{"compound": "IrGa2", "space_group": "P-62m", "method": "SevenNet-l3i5 (machine-learned potential)", "E_f [eV atom⁻¹]": -0.41}
{"compound": "RbInMo2O8 (rubidium indium molybdate)", "space_group": "#164", "method": "HSE06", "calculated largest eigenvalue gap in the neighborhood of the Fermi level [eV]": 5.708, "calculated HOMO-LUMO energy gap ΔE_HL [eV]": 5.708}
{"compound": "Al6C3N2", "space_group": "R-3m", "system": "Ga substituting for Al (next to 3 C), 1 in 24", "method": "r2SCAN+rVV10", "calculated HOMO-LUMO energy gap ΔE_HL [eV]": 0.026}
{"compound": "Sc2Ni4GaGe3", "space_group": "#115", "system": "In on the Ge site (In_Ge) (4-fold site), 1 in 12", "method": "r2SCAN", "energy of substitution [eV]": 0.98}
{"compound": "SnSSe", "space_group": "#186", "system": "sheet, 4 layers", "method": "LAK", "calculated E_gap [eV]": 0.58, "measured": "SnSSe (alloy, P-3m1): band gap 1.59 eV (nanostructure, diffuse reflectance)"}
{"compound": "Ti2NbMo5", "space_group": "#139", "system": "neutral Nb on the Mo site (Nb_Mo) (next to 8 Mo), 32-atom cell, from the pure elements", "method": "PBEsol", "E_form [eV]": 0.06}
{"compound": "BaTiS4", "space_group": "C2/c", "system": "(001) surface, 11.1 Å film", "method": "PET-MAD-S 1.6+D3(BJ) (machine-learned potential)", "surface energy [J m⁻²]": 0.42}
{"compound": "Pd7GaAs2(100)", "space_group": "#139", "system": "5.9 Å film", "method": "r2SCAN", "electron work function [eV]": 4.54}